Simulation summary

MgTiBr₄ (magnesium titanium bromide) (R3̄m, No. 166)
functional: r2SCAN+rVV10
max. atomic moment: 1.52 μ_B
μ0M: 0.00 T

As1 Cd1 P1 (P4₁22, No. 91)
functional: HSE
calculated min. direct gap: 1.16 eV

β-KBiSe₂, start: r²SCAN
functional: G0W0@r2SCAN
lowest direct r2SCAN+G0W0 bandgap: 2.33 eV
difference between the direct and fundamental band gaps (G0W0 from r2SCAN): 0.37 eV
measured: KBiSe2 (alloy, Fm-3m): band gap = 0.84 eV (diffuse reflectance)

Ge1 N2 Sr1 (I4̄2d, No. 122)
functional: r²SCAN
E_form: -0.71 eV per atom

Cl5 F2 In1 Sc2 (C2/m, No. 12)
functional: r2SCAN+rVV10
volumetric mass density: 3.08 g/cm^3
crystal binding energy relative to isolated atoms: 4.61 eV per atom

CdSc₂HfO₆ (cadmium scandium hafnium oxide) (R3, No. 146)
functional: r²SCAN
volumetric mass density: 6.44 g/cm^3
energy above the lowest-energy combination of other phases: 34 meV/atom
crystal binding energy relative to isolated atoms: 6.54 eV per atom

Bi2 I1 Te1 (R3̄m, No. 166)
functional: r2SCAN+D4
volumetric mass density: 7.30 g/cm^3
energy above the lowest-energy combination of other phases: 8 meV/atom
total density of states (TDOS) at EF: 0.01 per eV per atom

GdCuSi (gadolinium copper silicide) (P6₃/mmc, No. 194)
functional: GGA-PBE
volume per atom: 19.2 A^3/atom

trizirconium tetranitride (P2₁/m, No. 11)
functional: GGA-PBE
volume per atom: 16.4 A^3/atom
measured: Zr3N4 (I-43d): volume = 10.94 Å³/atom (diffraction)

Cu₂MgO₄ (copper magnesium oxide) (R3̄m, No. 166)
functional: r²SCAN
volumetric mass density: 5.18 g/cm^3
crystal binding energy relative to isolated atoms: 4.10 eV per atom

K₂NaSb (potassium sodium antimonide) (P4₂/mmc, No. 131)
functional: r2SCAN+rVV10
volumetric mass density: 2.83 g/cm^3
energy above the lowest-energy combination of other phases: 39 meV/atom
crystal binding energy relative to isolated atoms: 1.98 eV per atom

Cs2 F5 H1 V2 (Amm2, No. 38)
functional: r2SCAN+U
volume per atom: 18.2 A^3/atom

Ca2IrSi2 (Immm)
functional: r²SCAN
volume per atom: 19.7 A^3/atom

KCu₄Ge₂ (potassium copper germanide) (R3̄m, No. 166)
functional: r2SCAN+rVV10
volumetric mass density: 5.87 g/cm^3
energy above the lowest-energy combination of other phases: 71 meV/atom
crystal binding energy relative to isolated atoms: 3.67 eV per atom
total density of states (TDOS) at EF: 0.42 per eV per atom

CsHgBr (P63/mmc)
functional: HSE
calculated min. direct gap: 2.87 eV

Al1 Li1 S4 Si1 (I4̄, No. 82)
functional: HSEsol
volume per atom: 20.2 A^3/atom